Simulation summary

Compound & Symmetry & Case & Functional & Result & measured \\
\hline
MnFePd3Ni3 & Amm2 & -1.5% biaxial strain in the (001) plane & PBEsol & volume 12 Å³ per atom & - \\
TiWO5 & Amm2 & -1.2% biaxial strain in the (010) plane & PET-OMAD-S (machine-learned potential) & E(ε) − E(0) 5.630 meV atom⁻¹; average in-plane normal stress (+ tensile, − compressive) -5.857 GPa & - \\
TaCrN2 & P4/mmm & +4.5% biaxial strain in the (001) plane & r2SCAN & magnetization M 0.8 μB/atom & - \\
MoRuSe2Te2 & P2/m & at 2 GPa & PBE & longest Te bond length in the first coordination shell 2.872 Å; dilatation ΔV/V -1.954 % & - \\
Pb4Ga & I4/mmm & - & PBE & computed band gap 0.0 eV & - \\
B-ditantalum pentoxide & C2/c & +0.75% biaxial strain in the (010) plane & HSE06@PBE & computed band gap 4.9 eV & unstrained Ta2O5 (phase not stated): band gap = 4.2 eV (300 K) \\
moncheite (platinum ditelluride) & - & - & LDA & density of states N(E) averaged over approximately EF ± 0.2 eV 0.424 states/eV per atom; mean Fermi speed 6.074 10⁵ m/s; directionally averaged bare plasma frequency 5.079 eV; ħω_p,ab 5.293 eV; Drude ħω_p (c-axis component) 4.623 eV; product of resistivity and electron mean free path, averaged over directions 14.88 10⁻¹⁶ Ω m² & plasma energy = 3.43 eV (in the basal plane, at 10 K, from infrared reflectivity, on a single crystal), plasma energy = 3.43 eV (in the basal plane, 10 K, Drude-Lorentz fit to infrared conductivity) \\
Lu2Fe9Ni3Sb7 & P-6 & - & PBE & magnetization M 0.9 μB/atom & - \\